MgTa2O6 (space group P321); DFT (r2SCAN); atomic volume: 11 A^3/atom; vs measured: MgTa2O6 (P42/mnm): volume = 11.38 Å³/atom (diffraction)
rhombohedral Co-Ru compound Co3Ru4 (space group R-3m, #166); DFT (r2SCAN); E_f: 0.3 eV atom⁻¹